- MgScNO [Pbcm], at 3 GPa: HSE06 hybrid DFT theoretical smallest direct gap 2.760 eV
- UAuCu4 [F-43m], +0.8% uniaxial strain along [001]: MACE-MPA-0 (machine-learned potential) (remark: not the ground state) energy relative to the unstrained cell 0.350 meV/atom, uniaxial stress, positive in tension 0.900 GPa
- Cu5Hg2Al [I4/mmm]: TM (remark: doubtful: the cell isn't fully relaxed) formation energy 0.00 eV per atom
- C15 Co<sub>2</sub>Ta: EAM (force field) shear modulus (Hill average) 70.51 GPa, Young's modulus (Hill average) 188.4 GPa, elastic constant C11 266.3 GPa, elastic constant C12 154.1 GPa, elastic constant C44 82.17 GPa, Poisson's ratio (Hill average) 0.336
- monoclinic Co<sub>7</sub>Ni<sub>3</sub> [C2/m]: r2SCAN meta-GGA theoretical band gap 0.00 eV
- tetragonal NpCl<sub>4</sub> [I4<sub>1</sub>/amd]: r2SCAN meta-GGA volume 26.7 Å³ per atom; vs measured: volume 25.38 Å³/atom (diffraction)
- monoclinic LiH<sub>3</sub>NBr [P2<sub>1</sub>], lattice fixed to that of LiH<sub>3</sub>NI: rev-vdW-DF2 theoretical band gap 3.96 eV
- cubic IrNbCa<sub>2</sub>O<sub>6</sub> [Fm-3m]: HLE17 theoretical smallest direct gap 1.813 eV